First-principles data

boron nitride (Fmm2), under +4.5% shear between [100] and [010] by GW (G0W0@HSE06) → computed minimum vertical band gap 6.772 eV [measured: BN (hexagonal (layered), P63/mmc): smallest direct gap 6.42 eV (film, 300 K, photocurrent excitation spectroscopy)]
Cd2TiSe2S2 (Fmm2) by rVV10 → computed minimum vertical band gap 1.567 eV
ZrNb3C2P2 (P3m1), on the lattice of TiNb3C2P2 by hybrid DFT (HSE06) → DOS within ~0.2 eV of EF 0.202 states/eV per atom
TiAlSi (P-62m) by hybrid DFT (HSE06) → DOS within ~0.2 eV of EF 0.615 states/eV per atom